{"formula": "trigonal In₃GaTe₂Se₂", "sg": "P3m1, #156", "case": "ε_[1-100] = -2%, uniaxial", "xc": "r2SCAN+D3(BJ)", "volume [Å³ per atom]": 31}
{"formula": "orthorhombic GaTa", "sg": "Cmmm, #65", "case": "ε_[010] = -3%, uniaxial", "xc": "DFT (PBE)", "density of states within about 0.2 eV of the Fermi level [states/eV per atom]": 0.367, "mean Fermi velocity [10⁵ m/s]": 5.692, "uniaxial stress, positive in tension [GPa]": -3.736}
{"formula": "ilmenite CoSnO₃", "case": "using the MnSnO₃ cell parameters", "xc": "TASK", "net magnetic moment [μB per atom]": 0.0}
{"formula": "orthorhombic Ta₃Mo₅", "sg": "Pmmm, #47", "case": "biaxial ε_∥ = -3%, (010) plane", "xc": "r2SCAN meta-GGA", "volume [Å³ per atom]": 16}
{"formula": "HfTi2VO8", "sg": "Pmmm", "case": "+2% uniaxial strain along [001]", "xc": "DFT (PBE)", "remark": "doubtful", "spin polarisation near the Fermi level [%]": 91.39}
{"formula": "15R-SiC", "case": "biaxial ε_∥ = +2.4%, (0001) plane", "xc": "DFT-LDA", "hole mass (harmonic mean over directions) [m_e]": 0.533, "experiment": "unstrained SiC (6H, P63mc): hole mass 1 m_e"}
{"formula": "trigonal Ti₂Mo₅CrN₈", "sg": "P3m1, #156", "case": "biaxial ε_∥ = +1%, (0001) plane", "xc": "DFT (PBE)", "calculated band gap [eV]": 0.0}
{"formula": "monoclinic Be₃Zn₃S₄Se₂", "sg": "Cm, #8", "case": "ε_[001] = +0.5%, uniaxial", "xc": "HSE06@PBE", "calculated smallest direct gap [eV]": 3.933}
{"formula": "hexagonal NbReS₄", "sg": "P-6m2, #187", "xc": "r2SCAN meta-GGA", "net magnetic moment [μB per atom]": 0.1}
{"formula": "orthorhombic ScInAlN₃", "sg": "Imm2, #44", "case": "-1.5% [001] uniaxial strain, lateral dimensions fixed", "xc": "SevenNet-l3i5 (machine-learned potential)", "energy relative to the unstrained cell [meV/atom]": 2.813, "uniaxial stress, positive in tension [GPa]": -5.514}
{"formula": "orthorhombic GeSnSTe", "sg": "Amm2, #38", "xc": "rev-vdW-DF2", "formation energy [eV per atom]": -0.3}
{"formula": "rhombohedral Mg₃HgTe₄", "sg": "R3m, #160", "xc": "DFT (PBE)", "mean electron effective mass [electron masses]": 0.09}
{"formula": "trigonal WGeSi₂O₈", "sg": "P3m1, #156", "xc": "revTPSS", "calculated smallest direct gap [eV]": 2.597}
{"formula": "monoclinic Li₂FeO₃", "sg": "C2/m, #12", "case": "biaxial ε_∥ = +2%, (001) plane", "xc": "DFT (PBEsol)", "lattice constant a [Å]": 4.960, "lattice constant b [Å]": 8.584, "lattice constant c [Å]": 4.924, "density [g/cm³]": 3.971, "mean distance to the nearest neighbour [Å]": 1.932, "shortest distance from Li to its first shell of neighbours [Å]": 1.985}
{"formula": "rhombohedral AgBiPI", "sg": "R3m, #160", "xc": "PET-OMat-S (machine-learned potential)", "lowest optical phonon at the zone centre (negative if imaginary) [cm⁻¹]": 46.55}
{"formula": "Ga2AlAsSb2", "sg": "Imm2", "case": "-1% biaxial strain in the (001) plane", "xc": "r2SCAN meta-GGA", "calculated smallest direct gap [eV]": 0.578}
{"formula": "rhombohedral NaYAsBr", "sg": "R3m, #160", "case": "biaxial ε_∥ = -2%, (0001) plane", "xc": "DFT-LDA", "lattice constant a [Å]": 4.041, "lattice constant c [Å]": 20.96, "density [g/cm³]": 4.483, "mean distance to the nearest neighbour [Å]": 2.820, "shortest distance from Y to its first shell of neighbours [Å]": 2.701, "longest distance from Y to its first shell of neighbours [Å]": 3.030}
{"formula": "orthorhombic PtNi₃Ge₂Si₂", "sg": "Amm2, #38", "xc": "MACE-MPA-0 (machine-learned potential)", "formation energy [eV per atom]": -0.3}
{"formula": "rhombohedral Li₂TaPO₆", "sg": "R3, #146", "xc": "PET-OMat-S (machine-learned potential)", "bulk modulus [GPa]": 173}
{"formula": "Heusler MnPd₂Sb", "sg": "Fm-3m, #225", "xc": "DFT (PBE)", "volume [Å³ per atom]": 17, "experiment": "volume 16.48 Å³/atom (diffraction)"}
{"formula": "trigonal Sr₂VSnS₆", "sg": "P-3m1, #164", "case": "6 GPa", "xc": "DFT (PBEsol)", "change in volume [%]": -10.30}
{"formula": "Fe13Mn3", "sg": "P4/mmm", "xc": "MEAM (force field)", "bulk modulus [GPa]": 165}
{"formula": "monoclinic RuCuAl₄", "sg": "P2₁/m, #11", "xc": "DFT (PBE)", "density of states within about 0.4 eV of the Fermi level [states/eV per atom]": 0.407}
{"formula": "tetragonal Ru₂N", "sg": "P4₂/mnm, #136", "xc": "r2SCAN meta-GGA", "volume [Å³ per atom]": 12}